compound & symmetry & experiment & method & remark & result \\
\hline
Ba$_{3}$Sn$_{2}$Te$_{6}$(0001) slab & #167 & - & r2SCAN & - & ionization potential (IP) 4.35 eV \\
LiB4N4 & C2/m & - & r²SCAN+rVV10 & - & formation energy per atom -1.25 eV per atom \\
Nd2O3 & Ia-3 & Nd2O3 (Ia-3): optical gap 4.8 eV (give or take 0.1, at an unstated temperature, by spectroscopic ellipsometry, on an epitaxial film) & HSE06 & 4f levels left out & computed energy band gap 5.12 eV \\
Ta$_{6}$CN$_{2}$(2-1-11) slab & #149 & - & PBEsol & - & surface formation energy 2.83 J/m^2 \\
Sr$_{2}$CaPtAsTe$_{2}$ & #194 & - & r2SCAN & - & total magnetic moment per atom 0.00 μB per atom \\
Ba$_{24}$Mo$_{7}$PoO$_{48}$ & #2 & - & r²SCANh & - & atomic volume 16.9 Å^3/atom \\
Cs15Na5CoMo9O40 & P1 & - & r²SCAN+U & the magnetic order is undecided & total magnetic moment per atom 0.01 μB per atom \\
Zr$_{2}$VRe$_{3}$ & #166 & - & r2SCAN & - & total magnetic moment per atom 0.00 μB per atom \\
ThTaMoO$_{6}$ & #14 & - & r²SCAN+U+rVV10 & - & density 8.59 g/cm3; decomposition energy (negative if stable) 25 meV/atom \\
B$_{2}$Se$_{3}$(0001) slab & #155 & - & r2SCAN & - & surface formation energy 0.01 J/m^2 \\
DyIn₃O₆ & Ibca & - & r2SCAN & - & atomic volume 13.6 Å^3/atom \\
GdZr$_{7}$O$_{15}$F & #1 & - & HSE06 & - & computed energy band gap 5.33 eV \\